With LDA, we obtain for antifluorite sodium selenide (biaxial ε$_{∥}$ = +1%, (110) plane) a V/N of 25.0 Å3/atom. When unstrained Na2Se (Fm-3m) is measured, the volume is 26.31 Å³/atom (diffraction).
Calculations on Mo3Ag in P2/m with PET-MAD-S 1.6 (machine-learned potential) yield a V/N of 16.0 Å3/atom.
Calculations on ordered Ga$_{1.5}$Al$_{0.5}$O$_{3}$ in Cm (biaxial ε$_{∥}$ = -1.6%, (001) plane) with PET-OMat-S (machine-learned potential) yield a V/N of 10.5 Å3/atom.
With rSCAN, we obtain for rock-salt zirconium mononitride in Fm-3m (biaxial ε$_{∥}$ = +1.2%, (001) plane) a V/N of 12.2 Å3/atom. In the lab, unstrained ZrN (Fm-3m) shows a volume of 11.99 Å³/atom (diffraction).
With PBE, we obtain for ZrW2N3 in P-3m1 a V/N of 10.8 Å3/atom.
Calculations on Ba$_{2}$SrTi$_{3}$O$_{9}$ in Amm2 (biaxial ε$_{∥}$ = -0.8%, (001) plane) with PET-OMAD-S (machine-learned potential) yield a V/N of 12.3 Å3/atom.
Calculations on K2BaMgP2O8 in P-3m1 (-1.5% biaxial strain in the (0001) plane) with r²SCAN yield a V/N of 12.8 Å3/atom.
With PW91, we obtain for double perovskite Ba$_{2}$LuNbO$_{6}$ a V/N of 14.8 Å3/atom.